{"compound": "cubic perovskite MgTiO₃", "system": "at 8 GPa", "method": "DFT (r2SCAN)", "lattice constant a [Å]": 3.763, "density [g/cm³]": 3.745, "mean distance to the nearest neighbour [Å]": 2.037, "mean distance from the Mg site to its 12 nearest neighbours [Å]": 2.661, "lab value": "MgTiO3 (hexagonal, R-3) at ambient pressure: density 3.85 g/cm³ (298 K)"}
{"compound": "ordered AlSe₀.₅S₀.₅", "space_group": "P3m1", "method": "PBE+D3(BJ)", "lattice constant a [Å]": 3.637, "lattice constant c [Å]": 15.98, "density [g/cm³]": 2.994, "mean distance to the nearest neighbour [Å]": 2.382, "shortest distance from Se to its first shell of neighbours [Å]": 2.427, "longest distance from Se to its first shell of neighbours [Å]": 2.427}
{"compound": "ScLaBiFeO₆", "space_group": "R3", "system": "+1.6% biaxial strain in the (0001) plane", "method": "DFT (PBEsol)", "lattice constant a [Å]": 5.747, "lattice constant c [Å]": 13.60, "density [g/cm³]": 6.975, "mean distance to the nearest neighbour [Å]": 2.088, "shortest distance from O to its first shell of neighbours [Å]": 1.954, "longest distance from O to its first shell of neighbours [Å]": 2.396}
{"compound": "CaCrF5", "space_group": "C2/c", "method": "PBE+U", "lattice constant a [Å]": 9.082, "lattice constant b [Å]": 6.566, "lattice constant c [Å]": 7.675, "β of the conventional cell [°]": 115.0, "lab value": "a = 9.005, b = 6.472, c = 7.533 Å (crystal structure refinement, on the paper's own axes)"}